DFT results

When BaCuBi (space group P63/mmc) is calculated with DFT-r2SCAN, the mean atomic volume is 30.9 Å³ per atom. In the lab, BaCuBi (P63/mmc) shows a volume of 30.43 Å³/atom (diffraction).
We ran DFT-r2SCAN on Cu₂MnFeS₄ (space group Pm) and found that its mean atomic volume is 18.5 Å³ per atom.
We ran r²SCAN+U on BiMnTaO₆ (space group P312) and found that its mean atomic volume is 12.6 Å³ per atom.
When YIrGa₄ (space group Pmma) is calculated with DFT-r2SCAN, the mean atomic volume is 17.9 Å³ per atom.
We ran DFT-r2SCAN on YAuCd (space group P-62m) and found that its mean atomic volume is 22.6 Å³ per atom.
When Hg₃Al₂Cl₈ (space group P-1) is calculated with r²SCAN+D4, the mean atomic volume is 29.5 Å³ per atom. Experimentally, Hg3Al2Cl8 (P21/c) has a volume of 28.89 Å³/atom (diffraction).
We ran DFT-r2SCAN on BaCa₂ (space group P6₃/mmc) and found that its mean atomic volume is 53.2 Å³ per atom.
We ran HSEsol on chalcopyrite CuAlSe₂ (space group I-42d) and found that its mean atomic volume is 21.3 Å³ per atom. In experiments on it, the volume is 21.54 Å³/atom (diffraction).
We ran DFT-r2SCAN on SmSbO₄ (space group P2/c) and found that its mean atomic volume is 13.1 Å³ per atom.
We ran r²SCAN+U on Cs₅Co₂O₆(O₂) (space group Immm) and found that its mean atomic volume is 25.6 Å³ per atom.
We ran r²SCAN+rVV10 on NaAuO2 (space group Cmcm) and found that its mean atomic volume is 14.2 Å³ per atom.
When CaBiO₂(NO₂) (space group Cm) is calculated with DFT-HSE06, the mean atomic volume is 15.0 Å³ per atom.
We ran DFT-r2SCAN on Si₃As₂P (space group Amm2) and found that its mean atomic volume is 25.2 Å³ per atom.
We ran DFT-r2SCAN on SrLu2O(BO3)2 (space group Amm2) and found that its mean atomic volume is 12.9 Å³ per atom.
We ran DFT-r2SCAN on zircon-type SmAsO₄ and found that its mean atomic volume is 13.9 Å³ per atom.
We ran DFT-PBE on Nb₂B₃ (space group P4/mbm) and found that its mean atomic volume is 12.0 Å³ per atom.
We ran DFT-r2SCAN on Ca₅Pb₉MnSi₉O₃₃ (space group P-6) and found that its mean atomic volume is 14.9 Å³ per atom. In experiments on Ca5Pb9MnSi9O33 (P-6), the volume is 14.93 Å³/atom (diffraction).
When ordered W₀.₇₅Mo₀.₂₅SI (space group R3m) is calculated with DFT-r2SCAN, the mean atomic volume is 23.8 Å³ per atom.
When Tm6AuBi2 (space group P-62m) is calculated with DFT-r2SCAN, the mean atomic volume is 27.2 Å³ per atom.
When PaNiGe (space group F-43m) is calculated with DFT-r2SCAN, the mean atomic volume is 19.4 Å³ per atom.
We ran DFT-r2SCAN on shandite-type Ni₃Sn₂S₂ (space group R-3m) and found that its mean atomic volume is 16.3 Å³ per atom. When Ni3Sn2S2 (R-3m) is measured, the volume is 16.19 Å³/atom (diffraction).
When K₂ZnBr₄ (space group P2₁) is calculated with r²SCAN+rVV10, the mean atomic volume is 32.0 Å³ per atom. Experimentally, it has a volume of 32.63 Å³/atom (144 K, diffraction).
When CsTh2Se6 (space group Immm) is calculated with r²SCAN+rVV10, the mean atomic volume is 31.2 Å³ per atom.
When Ca₃Fe₂O₅Br₂ (space group Imm2) is calculated with r²SCAN+U, the mean atomic volume is 16.1 Å³ per atom.
When LiCuPt₆O₈ (space group Pmm2) (no spin) is calculated with DFT-r2SCAN, the mean atomic volume is 11.5 Å³ per atom.
We ran DFT-r2SCAN on LuZr2Si2 (space group P4/mbm) and found that its mean atomic volume is 19.4 Å³ per atom.
When Ba2AgFeO6 (space group Fm-3m) is calculated with r²SCAN+U, the mean atomic volume is 13.2 Å³ per atom.
We ran DFT-r2SCAN on KSrSb (space group P-62m) and found that its mean atomic volume is 39.4 Å³ per atom.
When La2ZnNiO5 (space group P2/m) is calculated with r²SCAN+U, the mean atomic volume is 12.9 Å³ per atom.
We ran r²SCAN+U+rVV10 on RbWCl₄ (space group P4/mmm) and found that its mean atomic volume is 31.6 Å³ per atom.
When SrSiTeO₆ (space group P312) is calculated with DFT-HSE06, the mean atomic volume is 12.8 Å³ per atom.
When TaW₄Ge₂Si (space group I4/mcm) is calculated with DFT-r2SCAN, the mean atomic volume is 15.1 Å³ per atom.